1. KNaH₂S₂ [No. 6]: PET-OMat-S (machine-learned potential) lowest zone-center optical phonon frequency (negative if imaginary) 50.12 1/cm
2. cadmium dichloride (CdCl₂) [No. 137]: PBE+D3(BJ) calculated electronic band gap 2.70 eV [lab value: CdCl2 (R-3m): band gap = 6.4 eV (single crystal, near-normal-incidence reflectance)]
3. TiTaC2 [P4/mmm]: DFT (LDA) V/N 10.3 Å³/atom
4. Pb₂HfTiO₆ [No. 99], (001) biaxial strain, ε = +2%: DFT (PBE) V/N 14.0 Å³/atom
5. Co₈CN [No. 225]: DFT (PBE) density 7.981 g cm⁻³, mean nearest-neighbor separation 2.018 angstrom, lattice parameter along the a axis 7.453 angstrom, mean first-shell distance at the Co site 2.378 angstrom
6. Ti₄Al₃C₆ [No. 194]: DFT (PBEsol) enthalpy of formation -0.56 eV/atom
7. Mn₈AgO₁₃ [No. 148]: PBE+U lattice parameter along the a axis 7.821 angstrom, c 14.29 angstrom
8. Cd3Hg2S2Te3 [Cm]: PET-OMat-S (machine-learned potential) lowest zone-center optical phonon frequency (negative if imaginary) 21.21 1/cm